First-principles data

Q: What does GGA-PBEsol give for AcAgOTe [P4/nmm] (remark: without LO-TO splitting)?
A: The highest Γ-point phonon frequency is 389 cm^-1.

Measurements on unstrained HgSe (F-43m) find a highest zone-centre phonon of 133 cm⁻¹ (90 K, Raman scattering).
Task: estimate the MACE-MPA-0+D3(BJ) (machine-learned potential) result for cinnabar-type HgSe [P3221] (-1.5% biaxial strain in the (11-20) plane) (remark: without LO-TO splitting).
Answer: highest Γ-point phonon frequency 205 cm^-1

Q: What does GFN1-xTB (tight binding) give for tetragonal W2S [P4/nmm] (remark: doubtful: it relaxed to a cell whose proportions differ from the given one's by over 8%; without LO-TO splitting)?
A: The highest Γ-point phonon frequency is 259 cm^-1.

Task: estimate the HSE12 result for L12 TaIr3 [Pm-3m] (at 2 GPa) (remark: without LO-TO splitting).
Answer: highest Γ-point phonon frequency 195 cm^-1

Q: What does GGA-PBEsol give for rhombohedral Ti2Sn3C5 [R3m] (remark: without LO-TO splitting)?
A: The highest Γ-point phonon frequency is 718 cm^-1.

Q: What does PBEsol+D3(BJ) give for orthorhombic Ga3AlPAs3 [Amm2] (+0.75% equibiaxial strain in (001)) (remark: without LO-TO splitting)?
A: The highest Γ-point phonon frequency is 380 cm^-1.

Q: What does r²SCAN give for AlB2N3 [P3m1] (at 2.5 GPa) (remark: without LO-TO splitting)?
A: The highest Γ-point phonon frequency is 1184 cm^-1.

Task: estimate the PET-OMat-S (machine-learned potential) result for monoclinic PbHg2S3 [Cc] (fixed CdHg2S3 cell) (remark: doubtful: a control may not isolate what it is meant to, or may not be quite as described; without LO-TO splitting).
Answer: highest Γ-point phonon frequency 344 cm^-1

Q: What does PET-OMat-S (machine-learned potential) give for tetragonal CaFeMnGe2 [I-4m2] (remark: without LO-TO splitting)?
A: The highest Γ-point phonon frequency is 275 cm^-1.

Q: What does SevenNet-0 (machine-learned potential) give for SrCu3Si2 [P6/mmm] (remark: without LO-TO splitting)?
A: The highest Γ-point phonon frequency is 334 cm^-1.

Task: estimate the GGA-PBEsol result for orthorhombic Cs3RbI4 [Cmmm] (remark: without LO-TO splitting).
Answer: highest Γ-point phonon frequency 71 cm^-1

As measured, Sn0.25Pb0.75Te (alloy, Fm-3m) has a highest zone-centre phonon of 35.7 cm⁻¹ (film, 300 K, infrared reflectivity).
Q: What does GGA-PBEsol give for tetragonal Pb3SnTe4 [P4/mmm] (remark: without LO-TO splitting)?
A: The highest Γ-point phonon frequency is 106 cm^-1.

Q: What does PET-MAD-S 1.6 (machine-learned potential) give for rhombohedral Hg6ZnS2Se5 [R3m] (remark: without LO-TO splitting)?
A: The highest Γ-point phonon frequency is 253 cm^-1.

Q: What does r²SCAN give for rhombohedral Ti2RhN [R-3m] (remark: without LO-TO splitting)?
A: The highest Γ-point phonon frequency is 579 cm^-1.

Q: What does GGA-PBEsol give for tetragonal Cu2AgZn [P4/mmm] (fixed Pd2AgZn cell) (remark: without LO-TO splitting)?
A: The highest Γ-point phonon frequency is 171 cm^-1.

Task: estimate the GGA-PBEsol result for PtAg5 [Cmmm] (remark: without LO-TO splitting).
Answer: highest Γ-point phonon frequency 184 cm^-1